Calculated properties

crystal	symmetry	case	measured	method	average volume per atom [Å³ per atom]
alpha-Sn	No. 227	-	volume = 34.19 Å³/atom (diffraction)	AM05+SOC	35.4
CaAl2Si2-type BaCd2As2	No. 164	under 2 GPa pressure	-	r2SCAN meta-GGA	26.8
tin indium nitride Sn2InN	No. 166	-	-	DFT (PBEsol)	20.3
In2Al2SSe3	Cm	-	-	HSE06+D3	26.7
cesium barium phosphide CsBaP	No. 129	-	-	DFT (PBEsol)	41.3
gallium aluminum arsenide GaAlAs2	No. 156	ε_biax = +1.5% in the (0001) plane	-	DFT (PBEsol)	23.3
YScSb2O8	I-4m2	-	-	HISS	13.6
Ac1 Ag1 H1 P1	No. 129	-	-	SevenNet-0 (machine-learned potential)	18.8